First-principles data

With HSE06, we obtain for K7In5Sb4O16 (space group P2) (remark: doubtful: it includes the strain energy of another functional's geometry) an E_form of -1.28 eV atom⁻¹.
Calculations on hexagonal Ni3Hf3Ge2Si (space group P-62m, #189) with LDA (remark: doubtful: it includes the strain energy of another functional's geometry) yield an E_form of -0.80 eV atom⁻¹.
Calculations on CaZrWO6 (space group P312) with r²SCAN yield an E_form of -3.08 eV atom⁻¹.
With r²SCAN, we obtain for Ba5Sr3Ca2Zn2 (space group I4mm) (I4mm order with 29% unlike pairs) an E_form of -0.04 eV atom⁻¹.
Calculations on orthorhombic LiHTe (space group Pmc2_1, #26) with r²SCAN yield an E_form of -0.50 eV atom⁻¹.
With PET-OMAD-S (machine-learned potential), we obtain for rhombohedral SnGeSe2 (space group R-3m, #166) an E_form of -0.34 eV atom⁻¹.
Calculations on orthorhombic Au5Mo (space group Cmmm, #65) with r²SCAN (remark: not the ground state) yield an E_form of 0.23 eV atom⁻¹.
With r²SCAN, we obtain for Co5Ni3 (space group I-4m2) an E_form of -0.03 eV atom⁻¹.
Calculations on monoclinic Al5Cu3NiCo (space group Cm, #8) with r²SCAN yield an E_form of -0.34 eV atom⁻¹.
With r²SCAN, we obtain for SrMnHgGa2 (space group P4/mmm) an E_form of -0.21 eV atom⁻¹.
With rev-vdW-DF2, we obtain for tetragonal Ga4Ta2Sc (space group I4/mmm, #139) (remark: doubtful: it includes the strain energy of another functional's geometry) an E_form of -0.35 eV atom⁻¹.
With r²SCAN, we obtain for LiCu2TaSeS3 (space group C2) an E_form of -0.91 eV atom⁻¹.
Calculations on hexagonal Ru6TiGe6 (space group P6/mmm, #191) with GGA-PBEsol yield an E_form of -0.17 eV atom⁻¹.
Calculations on rhombohedral W2V5 (space group R-3m, #166) with HSE06 yield an E_form of -0.06 eV atom⁻¹.
In the lab, Bi2Te3 (hexagonal, R-3m) shows a formation enthalpy of -78.7 kJ/mol (298 K). With r²SCAN, we obtain for monoclinic Bi2Te3 (space group C2/m, #12) (remark: doubtful: it includes the strain energy of another functional's geometry) an E_form of -0.26 eV atom⁻¹.
With BLYP, we obtain for monoclinic NiNbTa2Zr2 (space group C2/m, #12) (remark: doubtful: it includes the strain energy of another functional's geometry) an E_form of -0.09 eV atom⁻¹.
With LDA, we obtain for trigonal Si5Ge6C (space group P3m1, #156) (remark: doubtful: it includes the strain energy of another functional's geometry) an E_form of 0.23 eV atom⁻¹.
With PET-OMat-S (machine-learned potential), we obtain for TaW2Pt (space group Fm-3m) an E_form of 0.18 eV atom⁻¹.
When WO2 (P21/c) is measured, the formation enthalpy is -589.6 kJ/mol, or -2.037 eV/atom (298 K, Kubaschewski thermochemical tables). Calculations on cubic WO2 (space group Fm-3m, #225) with rMS-RPBEl yield an E_form of -1.03 eV atom⁻¹.
With HSE06, we obtain for trigonal Pb2KRbAs2 (space group P3m1, #156) an E_form of -0.39 eV atom⁻¹.
Calculations on monoclinic Co2Cu13 (space group C2/m, #12) with SOGGA11 (remark: doubtful: it includes the strain energy of another functional's geometry) yield an E_form of 0.14 eV atom⁻¹.
With LDA, we obtain for rhombohedral ZnCdSSe (space group R3m, #160) an E_form of -0.69 eV atom⁻¹.
With GGA-PBEsol, we obtain for Ru2CoAl4 (space group P4/mmm) an E_form of -0.52 eV atom⁻¹.
With optB86b-vdW, we obtain for monoclinic RuSe4 (space group C2/m, #12) (remark: doubtful: it includes the strain energy of another functional's geometry) an E_form of -0.15 eV atom⁻¹.